AsBiSe2Te in R3m / r²SCAN+rVV10 / modulus of rigidity (G) 22 GPa / modulus of elasticity 55 GPa
(103)-oriented ordered Cd0.5Zn0.5BAs2 surface in I-42m / r²SCAN+rVV10 / surface energy γ 0.86 J m⁻²
Cr2GeMn in P4/mmm / DFT-r2SCAN / net magnetization 0.69 μ_B/atom
ordered Sc3Ge1.8Si0.2 in P6_3mc, no spin / DFT-r2SCAN / formation energy per atom -0.88 eV per atom
LiNi2Pd9Te2 in P4/mmm / DFT-r2SCAN / bulk elastic modulus 134 GPa
Ga4As3P in P-43m / DFT-HSE06 / theoretical band gap 1.67 eV [expt.: Ga4As3P (alloy, F-43m): band gap = 1.72 eV (film, photoluminescence)]
Sr2Be3Sc2B2O11 in I-4m2 / DFT-HSE06 / theoretical band gap 5.67 eV
In3S6Sc in R32 / r²SCAN+rVV10 / net magnetization 0.00 μ_B/atom